ordered PtGe0.25Si0.75 (R3m, No. 160)
functional: PET-OMat-S (machine-learned potential)
E_form: -0.47 eV atom⁻¹

WTiCN (R3m, No. 160)
functional: PET-OMat-S (machine-learned potential)
lowest zone-centre optic mode frequency (negative when imaginary): 158.5 cm⁻¹

WS2, isolated sheet, under an in-plane biaxial strain of -2%
functional: WC
calculated band-gap energy: 0.00 eV

InGaAlP3 (P3m1, No. 156)
functional: SevenNet-l3i5 (machine-learned potential)
volume per atom: 22.5 Å3/atom

BaLaAlO4 (I4mm, No. 107)
functional: DFT-PBE
calculated band-gap energy: 2.82 eV

MoReTe4 (P-6m2, No. 187)
functional: rev-vdW-DF2
D_calc: 8.603 g/cm3
⟨dNN⟩: 2.719 Å
a: 3.588 Å
lattice parameter c: 13.72 Å
mean distance between the tellurium site and the 3 closest atoms: 2.719 Å

rutile GeO2 (P42/mnm), at 16 GPa
functional: HSE06@PBE
calculated band-gap energy: 4.59 eV
experimental value: GeO2 (rutile, P42/mnm) at ambient pressure: band gap = 4.68 eV (10 K, optical absorption)

Al2O3 (R-3, No. 148)
functional: HSEsol
calculated Eg (direct): 7.709 eV
experimental value: Al2O3 (R-3c): band gap = 8.8 eV

TiWCo4 (F-43m, No. 216)
functional: MACE-MPA-0 (machine-learned potential)
E_form: -0.12 eV atom⁻¹

CuH4NiO4 (P-1, No. 2)
functional: rVV10
remark: doubtful
reciprocal of the direction-averaged inverse hole effective mass: 1.352 mₑ

Li2BiNbO6 (R-3, No. 148)
functional: PBE0@PBE
calculated Eg (direct): 3.832 eV

cubic Rb2SiF6, uniaxial strain ∥ [001]: +1%
functional: DFT-PBE
calculated Eg (direct): 6.915 eV